First-principles data

## Co2Fe5NiPt2 (space group P4/mmm), under uniaxial strain of +2% in the [110] direction
WC results
magnetic moment per atom: 1.82 Bohr magnetons per atom

## alpha-manganese sulfide
DFT-PBE results
remark: not the ground state
DOS within ~0.2 eV of E_F: 0.526 states/eV per atom
average band velocity magnitude at E_F: 5.457 10⁵ m/s
spin polarisation in the vicinity of the Fermi level: -5.51 %
highest spin magnetic moment among all atomic sites: 4.077 Bohr magnetons
directionally averaged bare plasma frequency: 5.222 eV
ρ_0λ averaged over transport directions: 10.71 10⁻¹⁶ Ω m²
expt.: ordered moment 5 μB (α, for Mn, 4.2 K)

## CrGeMnP (space group P3m1)
DFT-PBE results
remark: not the ground state
magnetic moment per atom: 0.58 Bohr magnetons per atom

## SnSi2O6 (space group C2), +2.4% biaxial strain in the (100) plane, other dimensions held
DFT-PBEsol results
remark: doubtful
hole eff. mass (directional harmonic avg.): 3.362 mₑ

## wurtzite indium antimonide
DFT (LDA) results
ρ: 5.879 g/cm^3
mean nearest-neighbour distance: 2.787 Å
lattice constant a: 4.543 Å
unit-cell edge length c: 7.479 Å
average of the 4 shortest interatomic distances from the Sb site: 2.789 Å
expt.: InSb (P63mc): a = 4.571, c = 7.522 Å (nanostructure, X-ray diffraction); InSb (cubic, F-43m): density 5.775 g/cm³ (300 K)

## Cd3SSe3Zn (space group Cm), (001) plane strained biaxially by +3%, remaining dimensions unchanged
DFT-PBE results
average electron effective mass: 0.06 mₑ

## Nb2Se5Te3W2 (space group P3m1), biaxially strained by +1% in the (0001) plane
rev-vdW-DF2 results
theoretical band gap: 0.00 eV

## B2GaN2P (space group P3m1)
SevenNet-l3i5 (machine-learned potential) results
volume per atom: 9.4 Å^3/atom

## CNNi8 (space group Fm-3m)
DFT-PBE results
magnetic moment per atom: 0.27 Bohr magnetons per atom

## calcium sulfate (space group F-43m), under uniaxial strain of +0.5% in the [001] direction
MACE-MPA-0+D3(BJ) (machine-learned potential) results
remark: without LO-TO splitting
maximum zone-center phonon frequency (no LO-TO splitting): 1064 cm-1
expt.: unstrained CaSO4 (Cmcm): highest zone-centre phonon 1160 cm⁻¹ (Raman)

## Hg2S3SeZn2 (space group P3m1)
SevenNet-l3i5 (machine-learned potential) results
formation energy per atom: -0.42 eV atom⁻¹

## CaCu2Si2 (space group I4/mmm), at 6 GPa
DFT (LDA) results
frequency of the lowest Γ-point optical mode (negative values denote imaginary frequencies): 117.5 cm-1

## InN5Sc2Y2 (space group R3m)
DFT-PBEsol results
ρ: 5.921 g/cm^3
mean nearest-neighbour distance: 2.314 Å
lattice constant a: 3.314 Å
unit-cell edge length c: 40.03 Å
average of the 6 shortest interatomic distances from the In site: 2.339 Å

## PSe3Sn (space group C2/m)
rev-vdW-DF2 results
volume per atom: 28.4 Å^3/atom
expt.: PSe3Sn (P21/c): volume 25.23 Å³/atom (diffraction)

## Mg2N4SiSn (space group C2), biaxially strained by +3.6% in the (001) plane
DFT-PBE results
theoretical band gap: 1.66 eV

## ZnHgSSe (space group R3m), +1% biaxial strain in the (0001) plane
HSE06@PBE results
theoretical smallest direct gap: 1.190 eV

## FeLiO8S2 (space group C2/m), at 6 GPa
DFT-PBE results
highest spin magnetic moment among all atomic sites: 3.953 Bohr magnetons
expt.: FeLiO8S2 (P21/c) at ambient pressure: ordered moment 4.33 μB (for Fe, 1.85 K, neutron powder diffraction)

## zinc oxide, two-dimensional structure
MACE-MPA-0 (machine-learned potential) results
frequency of the lowest Γ-point optical mode (negative values denote imaginary frequencies): 99.01 cm-1

## germanium monosulfide (space group R3m)
DFT (LDA) results
bulk modulus B: 59 GPa
expt.: GeS (alpha-SnS type, Pnma): bulk modulus 40.7 GPa

## ZrTiN2Br2 (space group Pmm2), on the lattice of ZrTiN2Cl2
PBE+D3(BJ) results
mean nearest-neighbour distance: 2.236 Å
average of the 2 shortest interatomic distances from the Br site: 2.635 Å

## C2SiW (space group P3m1), (0001) plane strained biaxially by +2.25%, remaining dimensions unchanged
DFT-PBEsol results
remark: without LO-TO splitting
maximum zone-center phonon frequency (no LO-TO splitting): 725 cm-1

## KRbS3 (space group Cmc21)
DFT (LDA) results
average electron effective mass: 0.60 mₑ

## ordered Al0.5Ga1.5O3 (space group Cm), biaxially strained by +2% in the (010) plane
PET-OMAD-S (machine-learned potential) results
volume per atom: 10.5 Å^3/atom

## Co4FeNdSi3 (space group Cmcm)
DFT-PBE results
volume per atom: 14.0 Å^3/atom